Calculations on Cs₂HgClBr₃ (Immm, orthorhombic) ((100)-plane biaxial strain: +1%, cell clamped out of plane) with r²SCAN yield a computed energy gap of 1.63 eV.

With r2SCAN+rVV10, we obtain for InGeCrF₆ (P3, trigonal) (remark: doubtful) a computed energy gap of 2.60 eV.

With HSE06, we obtain for CsKH₂Cl₄ (I422, tetragonal) (remark: without LO-TO splitting) a highest-frequency Γ mode without LO–TO splitting of 846 1/cm.

Calculations on KCu3Se2 (P-3m1) with PET-OMAD-S (machine-learned potential) yield a GH of 8.95 GPa, an E_VRH of 22.65 GPa, an elastic modulus C11 of 44.09 GPa, an elastic modulus C12 of 15.72 GPa, an elastic modulus C13 of 12.56 GPa and an elastic modulus C33 of 12.07 GPa.

With SevenNet-0 (machine-learned potential), we obtain for TiTa₃C₂ (P3m1, trigonal) (remark: doubtful: the cell is unstable against strain in DFT) an elastic modulus C44 of 54.69 GPa, a Poisson's ratio (Voigt–Reuss–Hill average) of 0.345, an aggregate compressional wave velocity VP of 5.053 km/s, an isotropic aggregate VS of 2.457 km/s and an elastic-constant Debye temperature TD of 342.8 K.

Calculations on YB2C2 (I4/mcm) with r²SCAN yield a bulk modulus of 183 GPa. In the lab, YB2C2 (P4/mbm) shows a bulk modulus of 116 GPa (polycrystal).

With SCAN+rVV10, we obtain for Sn₃Ge₃Pb₂ (R3m, rhombohedral) (remark: doubtful: it includes the strain energy of another functional's geometry) a formation energy from the elements of 0.11 eV atom⁻¹.

With r²SCAN, we obtain for CsRb2KS2 (P-4m2) (+3.6% uniaxial strain along [100], other dimensions held) a strain energy Es of 3.958 meV/atom and a uniaxial tensile stress (negative in compression) of 0.868 GPa.

Calculations on Ag₃TaSe₂Te₂ (Cmm2, orthorhombic) with PET-OMAD-S (machine-learned potential) yield a GH of 10.83 GPa, an E_VRH of 28.04 GPa, a Poisson's ratio (Voigt–Reuss–Hill average) of 0.295, an aggregate compressional wave velocity VP of 2.421 km/s, an isotropic aggregate VS of 1.305 km/s and an elastic-constant Debye temperature TD of 139.7 K.

Calculations on ScLu2AlO6 (C2/m) with SG4 yield a wavenumber of the lowest-lying optical phonon at the Brillouin zone centre (negative if imaginary) of -64.30 1/cm.

With HSE06, we obtain for FePdP (P4/nmm, tetragonal) (remark: doubtful) a formation energy from the elements of -0.37 eV atom⁻¹.

With PBEsol, we obtain for CdAl₄Sb₄S (R3m, rhombohedral) (remark: doubtful) an ε(0) of 13.0.